Computed values

Cd2HgS2Te (space group I-4m2) by r2SCAN+D4 → electron effective mass 0.07 m_e
NiAs-type TiSe, substitutional vanadium impurity at the Ti site, site fraction 1/18 by DFT (r2SCAN) → a-axis lattice constant 3.426 Å, cell length c 6.716 Å, mean dopant–neighbour distance over the 6 closest atoms 2.567 Å, relative change in volume per atom -0.483 %
Mn2CoSn (space group #216) by HSE03 → electronic DOS in a window of about ±0.4 eV centered on the Fermi energy 0.163 states/eV per atom, spin polarisation in the vicinity of the Fermi level 63.63 %, largest local spin magnetic moment μ_spin 3.909 μB
Mg2Cd4Y3Ag3 (space group #44) by DFT (PBEsol) → enthalpy of formation -0.3 eV/atom
CaLaInSn (space group #216), neutral point defect Sn(i), supercell size: 32 atoms by HISS → electronic DOS in a window of about ±0.4 eV centered on the Fermi energy 0.481 states/eV per atom
Sr4SbTe3 (space group #221), point defect Bi(Sb), site fraction 1/4 by r2SCAN+rVV10 → electronic DOS in a window of about ±0.4 eV centered on the Fermi energy 0.512 states/eV per atom
monoclinic LaS2 by DFT (PBEsol) → V/N 22 Å^3/atom [observed: LaS2 (Pnma): volume = 22.93 Å³/atom (diffraction)]
2H-SiC (space group #186), point defect H(Si), site fraction 1/24 by MGGAC (remark: doubtful) → threshold energy for strong absorption (10 per micrometer) 5.715 eV, reflectivity R(λ = 589 nm) 19.70 %, real part of the complex refractive index at 589 nm 2.591, imaginary refractive index (589 nm) 0.102, real part of the complex refractive index at 193 nm 3.522, imaginary refractive index (193 nm) 0.732
Ba4SrB3N6 (space group #229), neutral point defect v(N), 28-atom cell, chemical potentials of the pure elements by hybrid DFT (HSE06) (remark: doubtful: it includes the strain energy of another functional's geometry) → E_f 3.8 eV
Fe2HfF8 (110) surface (space group #121), thickness t = 10.4 Å by PBEsol+U → largest local spin magnetic moment μ_spin 3.776 μB
V2Rh9Al (space group #123), neutral point defect Rh(V), 48-atom cell, chemical potentials of the pure elements by DFT (LDA) (remark: doubtful: it includes the strain energy of another functional's geometry) → E_f 1.9 eV
Rb2MgZnAu2Te4 (space group #21) by hybrid DFT (HSE06) → mean nearest-neighbour (NN) distance of zinc for a coordination number of 4 2.713 Å
La5Ag2Sn (space group #140) by hybrid DFT (HSE06) → electronic DOS in a window of about ±0.4 eV centered on the Fermi energy 0.969 states/eV per atom
HfVS2Se2, Cr substituting for V in a sheet, 1 in 6 by DFT (PBEsol) (remark: doubtful: the cells may be in different spin or electronic states, so their differences needn't come from the stated change) → substitution energy E_sub 0.6 eV
Ti2CoNiSi2 (space group #26) by MACE-MPA-0 (machine-learned potential) (remark: without LO-TO splitting) → maximum zone-center phonon frequency (no LO-TO splitting) 409 cm^-1
BaMg4Ge3 (space group #123), neutral point defect v(Ge) (8-fold site), 32-atom cell, chemical potentials of the pure elements by DFT (r2SCAN) → E_f 2.6 eV
Ca4Ru4BC3 (space group #107) by HISS → electronic DOS in a window of about ±0.4 eV centered on the Fermi energy 0.360 states/eV per atom, ΔE_mix vs. P4/nmm CaRuB and P4/nmm CaRuC 0.782 meV atom⁻¹
Pt2Si (space group #139), point defect Mn(Si), site fraction 1/8 by DFT (r2SCAN) → spin polarisation in the vicinity of the Fermi level 0.05 %, cell spin magnetic moment 4.726 μB, largest local spin magnetic moment μ_spin 4.028 μB
La4Ga3Sn (space group Pmm2) by hybrid DFT (HSE06) → electronic DOS in a window of about ±0.4 eV centered on the Fermi energy 0.705 states/eV per atom
TiTaO4 (001) surface (space group #14), thickness t = 10.1 Å by DFT (r2SCAN) → surface formation energy 1.4 J/m2
GaAl2N2P (11-20) surface (space group #156), thickness t = 10.0 Å by DFT (PBEsol) → electron affinity 4.3 eV
K2CuIrH6 (11-20) surface (space group #164), thickness t = 8.4 Å by vdW-DF3-opt1 (remark: doubtful: it includes the strain energy of another functional's geometry) → surface formation energy 0.4 J/m2
ZrZn3 (space group #194) by HISS → electronic DOS in a window of about ±0.2 eV centered on the Fermi energy 0.332 states/eV per atom
LaNi2Al5 (010) surface (space group #71), thickness t = 14.0 Å by DFT (PBEsol) → surface formation energy 1.7 J/m2